First-principles data

| crystal | space group | system | functional | remark | result | experimental value |
|---|---|---|---|---|---|---|
| SrCrPO2 | P4/mmm, no. 123 | 4 GPa | vdW-DF-cx | - | density of states within about 0.2 eV of the Fermi energy 0.593 states/eV per atom | - |
| Ge5S2SeTe2 | I4mm | - | PBEsol | - | E_f -0.1 eV per atom | - |
| B19 VPt | - | - | PET-OMat-S (machine-learned potential) | - | E_f -0.6 eV per atom | - |
| C6H8N2O2 | P2_1/c, no. 14 | - | LDA | doubtful: it includes the strain energy of another functional's geometry | E_f -0.3 eV per atom | - |
| Sr3Ga3Ge2TaO14 | P321, no. 150 | - | r2SCAN-L | doubtful | hole eff. mass (directional harmonic avg.) 3.442 m0 | - |
| BaPd3Ni2 | P6/mmm | - | HSE06 | - | computed band gap 0.0 eV | - |
| SrPd3Au2 | P6/mmm, no. 191 | - | PET-OMat-S (machine-learned potential) | - | G_VRH 41.64 GPa; modulus of elasticity (Hill average) 109.6 GPa; elastic stiffness c11 140.4 GPa; elastic stiffness c12 64.44 GPa; elastic stiffness c13 75.13 GPa; elastic stiffness c33 201.4 GPa | - |
| C5H8NO3PS | P21/c | - | HSE06+D3 | doubtful | hole eff. mass (directional harmonic avg.) 5.548 m0 | - |
| MnCo4Ga3 | Pmmm, no. 47 | - | PBEsol | - | E_f -0.3 eV per atom | - |
| lanthanum zirconate pyrochlore | - | under biaxial strain of +2% in the (001) plane | PBEsol | - | atomic volume 14 Å³ per atom | unstrained La2Zr2O7 (Fd-3m): volume = 14.35 Å³/atom (diffraction) |
| Zr5C4 | R-3m, no. 166 | - | GAM | - | E_f -0.2 eV per atom | - |
| Mg3Zn2Se2Te3 | Imm2, no. 44 | - | r²SCAN | doubtful | hole eff. mass (directional harmonic avg.) 0.431 m0 | - |
| Ba3VN3 | Cmcm, no. 63 | - | PET-OMat-S (machine-learned potential) | - | E_f -0.8 eV per atom | - |
| Co3Ni4 | I4/mmm | at 2 GPa | PBEsol | - | relative volume variation -0.834 % | - |
| MgGeIn2O5 | P3m1, no. 156 | - | LDA | - | E_f -1.8 eV per atom | - |
| carbon dioxide | R-3c, no. 167 | 2 GPa | DSH | - | computed minimum direct band gap 12.08 eV | - |